Calculations on Si2CN4 (No. 41) with HSE06 yield a calculated widest gap near the Fermi level of 5.792 eV and a calculated gap between filled and empty levels of 5.792 eV. With PBEsol0, we obtain for the neutral point defect Va_H (1-fold site) in cesium calcium hydride Cs2CaH4 (No. 139) (simulation box of 35 atoms) a calculated widest gap near the Fermi level of 2.802 eV, a calculated gap between filled and empty levels of 1.661 eV, a net spin moment of the cell of 1 μB and a largest spin moment on one atom of 0.030 μB. Calculations on Ga substituting for In in InAl6Sb7 (R3m) (1 in 4) with RS-DDH yield a calculated widest gap near the Fermi level of 1.387 eV and a calculated gap between filled and empty levels of 1.387 eV. With HSE06, we obtain for the neutral point defect Cd_Hg (site 2 of 2) in cadmium mercury zinc telluride Cd2Hg2Zn3Te7 (No. 8) (simulation box of 42 atoms) a calculated widest gap near the Fermi level of 1.068 eV and a calculated gap between filled and empty levels of 1.068 eV. Calculations on a neutral As-on-P antisite in InGa3PAs3 (R3m) (32-atom cell) with r2SCAN yield a calculated widest gap near the Fermi level of 0.495 eV and a calculated gap between filled and empty levels of 0.495 eV. Calculations on the point defect Cl_Se in rock salt MgSe (No. 225) (1 out of 27) with PBEsol yield a calculated widest gap near the Fermi level of 1.816 eV and a calculated gap between filled and empty levels of 0.000 eV. In the lab, undoped MgSe (zinc blende, F-43m) shows a band gap of 4.05 eV (300 K). Calculations on the point defect Al_Sc in ScSi2TaO8 (No. 82) (1 out of 4) with DSH yield a calculated widest gap near the Fermi level of 6.485 eV and a calculated gap between filled and empty levels of 6.485 eV. Calculations on the neutral point defect Va_O in potassium silver oxide KAgO2 (No. 47) (simulation box of 32 atoms) with HSE06 yield a calculated widest gap near the Fermi level of 1.342 eV and a calculated gap between filled and empty levels of 1.342 eV. Calculations on Cu substituting for Mg in Mg2AgAlS4 (I-42m) (1 in 10) with PBEsol yield a calculated widest gap near the Fermi level of 2.052 eV and a calculated gap between filled and empty levels of 0.046 eV. With DD-RSH-CAM, we obtain for the point defect Mn_Ag in magnesium silver tin selenide MgAg2SnSe4 (No. 121) (1 out of 10) (remark: doubtful: the moment doesn't fit the electron count, so bands are partly filled on this k-mesh) a calculated widest gap near the Fermi level of 0.972 eV, a calculated gap between filled and empty levels of 0.000 eV, a net spin moment of the cell of 4.75 μB and a largest spin moment on one atom of 4.613 μB. With LDA, we obtain for the point defect C_N (3-fold site) in zirconium nitride Zr3N4 (No. 166) (1 out of 28) a calculated widest gap near the Fermi level of 0.960 eV and a calculated gap between filled and empty levels of 0.000 eV. When undoped Zr3N4 (cubic Th3P4 type, I-43d) is measured, the band gap is 1.6 eV (direct; spectroscopy combined with theory, soft X-ray spectroscopy). Calculations on the point defect H_O in anatase TiO2 (x_H = 2.78%) with HSE06 yield a calculated widest gap near the Fermi level of 3.575 eV and a calculated gap between filled and empty levels of 0.000 eV. Measurements on undoped TiO2 (anatase, I41/amd) find a band gap of 3.2 eV (bulk value). Calculations on the neutral point defect Va_Y in YSeF (No. 129) (simulation box of 24 atoms) with HSE06 (remark: doubtful) yield a calculated widest gap near the Fermi level of 2.036 eV, a net spin moment of the cell of 0.500 μB and a largest spin moment on one atom of 0.099 μB. With rVV10, we obtain for Co substituting for Se (site 2 of 2) in gamma-GaSe (R3m) (1 in 14) (remark: doubtful: the moment doesn't fit the electron count, so bands are partly filled on this k-mesh) a calculated widest gap near the Fermi level of 0.236 eV and a calculated gap between filled and empty levels of 0.000 eV. Experiment gives undoped GaSe (R3m) a band gap of 2.0 eV. Calculations on a free-standing 2D crystal of ordered PtS1.5Se0.5 with SCAN+rVV10 yield a calculated widest gap near the Fermi level of 1.912 eV and a calculated gap between filled and empty levels of 1.912 eV. With DD-r²SCANH, we obtain for the point defect Mg_Ti in tetragonal perovskite BaTiO3 (x_Mg = 25%) a calculated widest gap near the Fermi level of 3.902 eV and a calculated gap between filled and empty levels of 0.000 eV. Experimentally, undoped BaTiO3 (P4mm) has a band gap of 3.25 eV. With HSEsol, we obtain for Pb substituting for Si (site 1 of 9) in SnGe6Si9 (Pm) (1 in 18) a calculated widest gap near the Fermi level of 0.394 eV and a calculated gap between filled and empty levels of 0.394 eV. Calculations on the francium molybdenum silver bromide Fr2MoAgBr6 (No. 225) with r2SCAN yield a calculated widest gap near the Fermi level of 1.183 eV and a calculated gap between filled and empty levels of 1.183 eV. Calculations on the point defect Mn_Ta in barium tantalum oxide Ba4Ta2O9 (No. 176) (1 out of 4) with PBEsol+SOC yield a calculated widest gap near the Fermi level of 0.929 eV and a calculated gap between filled and empty levels of 0.050 eV. With HSE06, we obtain for the neutral point defect Va_N (site 1 of 3) in ordered In0.6Ga0.4N (No. 44) (simulation box of 30 atoms) a calculated widest gap near the Fermi level of 2.006 eV and a calculated gap between filled and empty levels of 0.000 eV. Calculations on Mg substituting for In (site 7 of 7) in In7AlSb8 (P1) (1 in 14) with HSE06 yield a calculated widest gap near the Fermi level of 0.564 eV and a calculated gap between filled and empty levels of 0.000 eV. Calculations on BaScAuS3 (Cmcm) with PBEsol yield a calculated widest gap near the Fermi level of 1.083 eV and a calculated gap between filled and empty levels of 1.083 eV. Calculations on the point defect Na_Ba (20-fold site) in orthorhombic Ba2SiO4 (No. 62) (1 out of 8) with HSE06 yield a calculated widest gap near the Fermi level of 5.263 eV, a calculated gap between filled and empty levels of 0.293 eV, a net spin moment of the cell of 1 μB and a largest spin moment on one atom of 0.506 μB. Calculations on the point defect Si_Sb (3-fold site) in orthorhombic Sb2S3 (1 out of 16) with HSE06+D3(BJ) yield a calculated widest gap near the Fermi level of 1.289 eV, a calculated gap between filled and empty levels of 1.289 eV, a net spin moment of the cell of 1 μB and a largest spin moment on one atom of 0.255 μB. Experiment gives undoped Sb2S3 (Pnma) a band gap of 1.63 eV (300 K, direct). Calculations on the neutral point defect Ca_Lu in calcium lutetium oxide CaLu2O4 (No. 227) (simulation box of 28 atoms) with r2SCAN yield a calculated widest gap near the Fermi level of 4.318 eV and a calculated gap between filled and empty levels of 0.000 eV. With HSEsol, we obtain for the neutral point defect Va_In (next to 4 P) in In3Ga3P4As2 (No. 25) (simulation box of 24 atoms) (remark: doubtful: the moment doesn't fit the electron count, so bands are partly filled on this k-mesh) a calculated widest gap near the Fermi level of 0.756 eV, a calculated gap between filled and empty levels of 0.000 eV, a net spin moment of the cell of 0.500 μB and a largest spin moment on one atom of 0.082 μB. With HSE06+D3(BJ), we obtain for TiN3Cl3 (No. 2) a calculated widest gap near the Fermi level of 3.646 eV and a calculated gap between filled and empty levels of 3.646 eV. With LDA, we obtain for the point defect In_Ga in rubidium gallium hydride RbGaH2 (No. 62) (1 out of 16) a calculated widest gap near the Fermi level of 1.078 eV and a calculated gap between filled and empty levels of 1.078 eV. With HISS, we obtain for M'-YTaO4 (P2/c) a calculated widest gap near the Fermi level of 6.635 eV and a calculated gap between filled and empty levels of 6.635 eV. Experimentally, it has an optical gap of 5.1 eV (at an unstated temperature, from absorption and luminescence, on a powder). Calculations on a neutral S vacancy (site 5 of 6) in CdZn5S6 (Cm) (24-atom cell) with SCAN yield a calculated widest gap near the Fermi level of 1.875 eV and a calculated gap between filled and empty levels of 1.875 eV. With r2SCAN, we obtain for a neutral As vacancy (site 3 of 4) in InAl5As6 (R3) (24-atom cell) (remark: doubtful) a calculated widest gap near the Fermi level of 0.628 eV. Calculations on the neutral point defect Ge_i in YAlGe2O7 (No. 5) (simulation box of 33 atoms) with r²SCANh yield a calculated widest gap near the Fermi level of 3.228 eV and a calculated gap between filled and empty levels of 3.228 eV.